## Y<sub>2</sub>Ce<sub>2</sub>O<sub>7</sub> (2 1 1) surface (space group Fd-3m, cubic)
r²SCAN results
remark: may be polar
E<sub>surf</sub>: 0.82 J m⁻²

## ZnAg<sub>2</sub>SiTe<sub>4</sub> (space group I-4, tetragonal)
r2SCAN+rVV10 results
shear modulus G: 17 GPa
Young modulus: 46 GPa

## Pt7Ge(SO4)8 (space group P-1)
HSEsol results
bandgap calculated with spin–orbit coupling (SOC): 2.93 eV
ρ<sub>calc</sub>: 5.15 g/cm^3
energy relative to the most stable decomposition products: 67 meV per atom

## Pt<sub>3</sub>MoSi<sub>4</sub> (space group Pnma, orthorhombic)
r²SCAN results
average volume per atom: 14.8 Å³ per atom
measured: volume 14.63 Å³/atom (293 K, diffraction)

## SnHgAg<sub>2</sub>SeS<sub>3</sub> (space group Cm, monoclinic)
HSE results
valence band complexity factor N<sub>v</sub>*K* from HSE06: 2.0
HSE06 hole effective mass along the lightest direction: 0.33 m_0
HSE06 hole effective mass along the heaviest direction: 3.16 m_0
min[E<sub>VB1</sub>(k) − E<sub>VB2</sub>(k)] for the top two valence bands near the VBM (HSE06): 0.02 eV
assured N<sub>v</sub>*K* for holes (HSE06): 2.0
assured hole DOS mass m<sub>dh</sub> calculated with the HSE06 hybrid functional: 1.06 m_0

## HfRuP (space group P-62m), (10-11) surface
RPA, on RPBE's structures results
RPA adsorption energy of CO: -2.89 eV

## Pd<sub>4</sub>LaP<sub>2</sub> (space group P4<sub>2</sub>/mnm, tetragonal)
r²SCAN results
ρ<sub>calc</sub>: 8.88 g/cm^3
energy relative to the most stable decomposition products: 56 meV per atom
E<sub>coh</sub>: 4.77 eV/atom
density of states at the Fermi level: 0.81 per eV per atom

## Sr2FeIrO6 (space group P-1), (010) surface
r²SCAN results
electron work function: 3.50 eV

## Y4Mg3In (space group R-3m)
r²SCAN results
ρ<sub>calc</sub>: 4.14 g/cm^3
energy relative to the most stable decomposition products: -1 meV per atom
E<sub>coh</sub>: 3.27 eV/atom
density of states at the Fermi level: 0.92 per eV per atom

## Zn<sub>2</sub>Sr<sub>2</sub>As<sub>3</sub> (space group C2/m, monoclinic)
r2SCAN+rVV10 results
magnetic moment: 0.00 μB/atom

## sigma-IrNb<sub>2</sub> (3 0 1) surface
r2SCAN+rVV10 results
electron work function: 3.86 eV

## RhNdGe<sub>2</sub> (space group Cmcm, orthorhombic)
r²SCAN results
heat of formation: -0.90 eV/atom

## Co2Ta4Se13 (space group C2/m)
r2SCAN+rVV10 results
average volume per atom: 21.9 Å³ per atom

## Hg15Cd16ZnO32 (space group C2/m)
r2SCANh results
heat of formation: -0.85 eV/atom

## B13C2 (space group R-3m), (01-15) surface
r²SCAN results
E<sub>surf</sub>: 2.75 J m⁻²

## GaMgTb (10-10) surface (space group P-62m, hexagonal)
r²SCAN results
non-dissociative H<sub>2</sub> adsorption energy with the r2SCAN functional: -0.30 eV